First-principles data

| Compound | Space group | System | Functional | Result | lab value |
|---|---|---|---|---|---|
| rock-salt SrS | Fm-3m | (100) surface | r2SCAN+rVV10 | surface energy per unit area 0.57 J/m^2 | - |
| orthorhombic CuC$_{4}$H$_{4}$O$_{4}$·H$_{2}$O | Pmn2$_{1}$ | - | HSE06 | theoretical direct band gap 4.39 eV | - |
| tetragonal ordered FeGa$_{0.2}$Al$_{0.8}$ | P4/mmm | spin-unpolarized | r2SCAN | formation enthalpy -0.01 eV per atom | - |
| orthorhombic ordered Sb$_{2}$Se$_{1.5}$S$_{1.5}$ | Pmc2$_{1}$ | - | HSE06 | theoretical energy gap 1.71 eV | Sb2Se1.5S1.5 (alloy, Pnma): band gap = 1.33 eV (nanostructure, optical absorption) |